Calculated properties

[r²SCAN] scandium bismuth antimonide Sc5Bi2Sb2 in Cmce: ⟨q_Bader⟩(Sc) = 1.44 e, ⟨q_Bader⟩(Bi) = -1.75 e, ⟨q_Bader⟩(Sb) = -1.84 e
[GW (G₀W₀@r2SCAN)] columbite-type SnO2: calculated smallest valence-to-conduction band separation at the same k-point = 3.60 eV, quasiparticle weight at the valence band maximum = 0.77, quasi-particle pole strength at the conduction band bottom = 0.84, calculated band gap with SOC = 3.60 eV, calculated minimum vertical band gap in the presence of SOC = 3.60 eV; vs lab value: SnO2 (Pbcn): band gap 3.74 eV (film, optical transmission)
[r2SCAN+U] sodium thallium molybdenum fluoride NaTl2MoF6 in Fm-3m: ⟨q_Bader⟩(Na) = 0.91 e, ⟨q_Bader⟩(Tl) = 0.89 e, ⟨q_Bader⟩(Mo) = 2.14 e, ⟨q_Bader⟩(F) = -0.80 e
[r²SCAN] MgB12C2 in C2/c: bulk-to-shear modulus ratio = 1.15, longitudinal sound velocity vL = 13.8 km/s, shear-wave speed cs = 8.76 km/s, average acoustic velocity = 9.64 km/s, ΘD = 1473 K, minimum lattice thermal conductivity κ_min = 4.6 W/m-K
[r²SCAN] Mg6InGa2 intermetallic in Immm: imaginary part of the interband dielectric function at 3 eV = 8.6, imaginary part of the interband dielectric function at 5 eV = 1.8
[r²SCAN] YMg2Si2 in P4/mmm: calculated E_gap = 0.0 eV
[r²SCAN] Ti3Zn3O in Fd-3m: Ti-3d N(EF) per eV per Ti atom = 1.20, Zn-3d N(EF) per eV per Zn atom = 0.020, O-2p N(EF) per eV per O atom = 0.052
[r²SCAN] AgCaP3O9 in P-1: principal EFG component Vzz at the Ag site = 5.42 ×10²¹ V/m², η of the EFG at Ag = 0.80, principal EFG component Vzz at the Ca site = 1.51 ×10²¹ V/m², η of the EFG at Ca = 0.43, Ca NQCC (absolute value) = 1.49 MHz, highest NQR transition frequency for Ca = 0.314 MHz
[r2SCAN+rVV10] C16H10N4O4 in P-1: 2p orbital population per N atom (occupied states) = 3.5, normalized first moment of the occupied N 2p projected density of states about the VBM = -2.70 eV
[r2SCAN+rVV10] InBa2SbTe5 in Cmc21: Sb NQCC (absolute value) = 128 MHz, highest NQR transition frequency for Sb = 38.1 MHz
[r²SCAN] Sr3Zn3Ga8 intermetallic in Immm: small-sphere absorption in water over the 400–700 nm range = 11 μm²/μm³, small-sphere absorption in water over the 700–1350 nm range = 4.1 μm²/μm³
[r2SCAN + spin-orbit coupling] V4GaTe4Se4 in F-43m: orbital moment of Te for a-axis magnetisation = 0.004 Bohr magnetons, orbital moment of Se for a-axis magnetisation = 0.005 Bohr magnetons
[r²SCAN] Sc5Pt6In in Immm: unscreened Drude plasma frequency ħω_p = 5.03 eV, smallest principal Drude plasma energy ħω_p = 4.21 eV, position of the lowest plasmon resonance = 12.15 eV, −ε1/ε2 at 633 nm = 0.87, solar absorptance of an opaque sample = 35 %, fraction of daylight transmitted by a 10-nm-thick film = 51 %
[r²SCAN] sodium copper mercury fluoride Na2CuHgF6 in P21/c: electron effective mass me* along the b direction = 3.3 mₑ, me*[100] = 6.9 mₑ
[r2SCAN+rVV10] RbSnSe2S in P-1: C45 = 4.5 GPa, C46 = -0.6 GPa, C56 = 0.4 GPa
[r²SCAN] ZrTiPt2Sn2 intermetallic in Pm: conduction-band effective mass normal to the (001) plane = 1.2 mₑ, electron effective mass me* along the b direction = 1.3 mₑ, me*[100] = 1.3 mₑ